{"formula": "ordered Mg0.5Zn0.5O", "sg": "R-3m", "case": "(11-20) surface, 7.4 Å thin film", "xc": "LDA", "calculated Eg [eV]": 1.0, "measured": "Mg0.5Zn0.5O (alloy): band gap = 4.5 eV (film)"}
{"formula": "KAsF6", "sg": "R-3", "xc": "PBEsol", "atomic volume [Å3/atom]": 14, "measured": "volume = 14.17 Å³/atom (291 K, diffraction)"}
{"formula": "MgCdI4", "sg": "C2/m", "case": "sheet, 2 layers", "xc": "r2SCAN+D4", "electron affinity (EA) [eV]": 3.8}
{"formula": "orthorhombic tin monoselenide", "sg": "Pnma", "case": "two-dimensional crystal, number of layers: 4", "xc": "LDA", "electron affinity (EA) [eV]": 4.0, "measured": "SnSe (orthorhombic (GeS-type, Pnma)): electron affinity = 4.03 eV ((100) face, photoemission plus optical absorption)"}
{"formula": "CSi7", "sg": "P3m1", "xc": "WC", "formation enthalpy [eV/atom]": 0.2}
{"formula": "HfSn3O8", "sg": "Pmmm", "case": "V substituting for Sn (site 2 of 3), 1 in 6", "xc": "mBJ", "net spin magnetisation per cell [μ_B]": 1, "maximum local spin moment [μ_B]": 0.887}
{"formula": "ordered Hf0.5Zr0.5O2", "sg": "P-4m2", "case": "neutral Hf antisite on the Zr site (HfZr), supercell of 24 atoms", "xc": "PBEsol", "average outward displacement of the defect's nearest neighbors [Å]": -0.019, "maximum atomic displacement in the host lattice [Å]": 0.019}
{"formula": "K3Mo2O7I", "sg": "P63/mmc", "case": "W substituting for Mo, 1 in 4", "xc": "revPBE", "remark": "doubtful: it includes the strain energy of another functional's geometry", "substitution energy [eV]": -0.5}
{"formula": "Ti3Pt3Ge2Si", "sg": "I-4m2", "xc": "PBE", "C13 [GPa]": 129.4, "C33 [GPa]": 209.9, "C44 [GPa]": 82.70}
{"formula": "indium nitride", "sg": "F-43m", "case": "(110) surface, 7.1 Å thin film", "xc": "revTPSS", "electron affinity (EA) [eV]": 4.6, "measured": "InN (P63mc): electron affinity = 5.7 eV"}
{"formula": "As2Ga3P", "sg": "P63mc", "case": "(10-10) surface, 10.2 Å thin film", "xc": "r2SCAN", "remark": "doubtful: it includes the strain energy of another functional's geometry", "surface energy per unit area [J m⁻²]": 0.7}
{"formula": "α-LiAlO2", "sg": "R-3m", "xc": "PBE0@PBE", "calculated Eg [eV]": 8.7}